Simulation summary

Q: What does SCAN give for the (100) surface plane of Ga3AsSb2 in I-4m2 (10.6-Å-thick slab)?
A: The EA is 4.1 eV.

Q: What does GGA-PBEsol give for rhombohedral TiBaO3 in R3m?
A: The cell volume per atom is 13 A^3/atom.
As measured, it has a volume of 12.83 Å³/atom (diffraction).

Task: estimate the GGA-PBEsol result for Nb2VCN2 in I4/mmm.
Answer: elastic tensor component C33 411.9 GPa, elastic tensor component C44 115.1 GPa, polycrystalline Poisson's ratio ν (Hill average) 0.249, polycrystalline longitudinal elastic wave velocity v_l 7.933 km/s, polycrystalline transverse sound velocity 4.584 km/s and elastic Debye temperature θ_D 700.7 K

Q: What does GGA-PBE give for the (100) surface of LaPt2Si2 in P4/nmm (8.6 Å film)?
A: The average nearest-neighbor distance is 2.580 Å, the distance between the top and bottom atomic planes of the slab is 6.672 Å and the shortest interatomic distance is 2.424 Å.